DFT results

rutile MgF2, point defect Bi_Mg, substituted fraction x = 1/8
functional: revPBE0
calculated widest gap near the Fermi level: 4.577 eV
calculated gap between filled and empty levels: 2.748 eV
net spin moment of the cell: 1 μB
experiment: undoped MgF2 (P42/mnm): band gap 12.2 eV

LaRhGa4Ge2 (space group P4/mmm)
functional: LDA
volume: 18.2 Å³/atom

AuCu3-type YTl3 (space group Pm-3m)
functional: LDA
remark: doubtful: it includes the strain energy of another functional's geometry
formation energy: -0.35 eV/atom

Ti3Ga2N (space group P4132), (001) surface, 8.5 Å film
functional: r2SCAN
surface energy: 2.17 J/m2

Al6As5Sb (space group P-4m2, #115), point defect Ge_As (site 3 of 3), substituted fraction x = 1/20
functional: PET-MAD-S 1.6 (machine-learned potential)
substitution energy: 1.95 eV

Al2Se3 (space group I41md, #109), point defect Vac_Al^{0}, 30-atom supercell
functional: HSE06
calculated widest gap near the Fermi level: 2.218 eV
calculated gap between filled and empty levels: 0.000 eV
experiment: undoped Al2Se3 (α): band gap 3.1 eV

AmCl3(0001) (space group P63/m, #176), 8.2 Å thick layer
functional: r2SCAN+SOC
remark: doubtful: it includes the strain energy of another functional's geometry
surface energy: 0.27 J/m2

SrCu2O2 (space group I41/amd, #141)
functional: rigid-ion Morse (force field)
remark: doubtful: it relaxed to a cell whose proportions differ from the given one's by over 8%
volume: 13.7 Å³/atom

Zr2PdGe2 (space group P4/mbm)
functional: SevenNet-l3i5 (machine-learned potential)
remark: without LO-TO splitting
highest zone-center phonon frequency: 264 cm-1

AlPS4 (space group C2/m, #12), point defect Vac_S^{0} (1-fold site), 48-atom supercell, referenced to the pure elements
functional: vdW-DF2
remark: doubtful: it includes the strain energy of another functional's geometry
formation energy: 1.43 eV

Mg8Ag2In(010) (space group Imm2, #44), 21.3 Å thick layer
functional: HISS
density of states within about 0.2 eV of the Fermi level: 0.306 states/eV per atom

Rh3Pt5 (space group I4/mmm, #139), point defect Vac_Rh^{0} (next to 10 Pt and 2 Rh), supercell of 32 atoms, under rhodium-rich conditions
functional: N12
remark: doubtful: it includes the strain energy of another functional's geometry
formation energy: 1.33 eV

Zn3AsBr2I (space group Pm, #6), point defect I_i^{0}, 28-atom supercell
functional: r2SCAN
largest shift of a host atom: 2.372 Å

Sr3NbTi2O9 (space group Cmmm, #65), point defect Vac_O^{0} (site 2 of 4), 30-atom supercell
functional: optB88-vdW
density of states within about 0.4 eV of the Fermi level: 0.302 states/eV per atom

Pt2Sn2MoWS12 (space group C2, #5)
functional: GW (G0W0 from PBEsol)
calculated band gap: 0.53 eV

LiAuS2(100) (space group C2/m, #12), 13.4 Å thick layer
functional: PBEsol
surface energy: 0.24 J/m2

Pd2B(010) (space group Pnnm, #58), 7.6 Å thick layer
functional: SG4
remark: doubtful
density of states within about 0.2 eV of the Fermi level: 0.323 states/eV per atom

SrCaSi(110) (space group F-43m, #216), 7.8 Å thick layer
functional: MACE-MPA-0 (machine-learned potential)
surface energy: 0.62 J/m2

GaAl6As6Sb (space group Cm, #8), point defect Vac_As^{0} (site 4 of 6), 42-atom supercell, referenced to the pure elements
functional: SOGGA
remark: doubtful: it includes the strain energy of another functional's geometry
formation energy: 3.17 eV

LaY5Al4 (space group P4/mmm, #123), point defect Vac_Y^{0} (site 3 of 3), 40-atom supercell, referenced to the pure elements
functional: HSE06
remark: doubtful: it includes the strain energy of another functional's geometry
formation energy: 1.73 eV

elpasolite Cs2NaTbCl6
functional: HSEsol
remark: doubtful
calculated widest gap near the Fermi level: 6.200 eV
experiment: Cs2NaTbCl6 (Fm-3m): optical gap 5.08 eV (nanostructure, UV-vis absorption)

Cd3Zn3S4Te2 (space group P3m1, #156), point defect Ag_Zn (site 3 of 3), substituted fraction x = 1/12
functional: HSE06
remark: doubtful: a missing or small moment may come from starting with too little spin, or none
net spin moment of the cell: 0.000 μB
largest spin moment on one atom: 0.000 μB

CuI2Br(110) (space group P21/m, #11), 11.2 Å thick layer
functional: HSE06
remark: doubtful: the run may have ended in a false, metastable or unconverged electronic or spin state
calculated band gap: 0.00 eV

YB4 (space group P4/mbm), O substituting for B (site 1 of 3), 1 in 32
functional: r2SCAN+rVV10
substitution energy: 0.99 eV

In2GaAsSb2(100) (space group I-4m2, #119), 8.8 Å thick layer
functional: mBEEF
remark: doubtful: it includes the strain energy of another functional's geometry
surface energy: 0.47 J/m2

Ru4Ni (space group Immm, #71)
functional: PBEsol
remark: without LO-TO splitting
highest zone-center phonon frequency: 253 cm-1

CaPtAl2(11-20) (space group R3m, #160), 4.3 Å thick layer
functional: LDA
calculated band gap: 0.00 eV

Ag10In3SnSb2 (space group Pm, #6), point defect In_Ag^{0} (site 3 of 10), 32-atom supercell, referenced to the pure elements
functional: r2SCAN
formation energy: 0.31 eV

ScVCr2O6 (space group R3), Zn substituting for Cr (site 1 of 2), 1 in 8
functional: PBEsol
density of states within about 0.4 eV of the Fermi level: 0.379 states/eV per atom
spin polarisation near the Fermi level: -83.80 %
net spin moment of the cell: 14 μB
largest spin moment on one atom: 2.337 μB

LaIrZn(11-20) (space group P-6m2, #187), 10.8 Å thick layer
functional: HSE06
remark: doubtful: it includes the strain energy of another functional's geometry
surface energy: 1.09 J/m2

Li2O (space group Fm-3m, #225), point defect Pd_Li, substituted fraction x = 1/32
functional: r2SCAN
remark: doubtful: the run may have ended in a false, metastable or unconverged electronic or spin state
substitution energy: 5.52 eV

Sr3Nb2O8 (space group R-3m, #166)
functional: DD-RSH-CAM
median energy of the optical transitions: 11.46 eV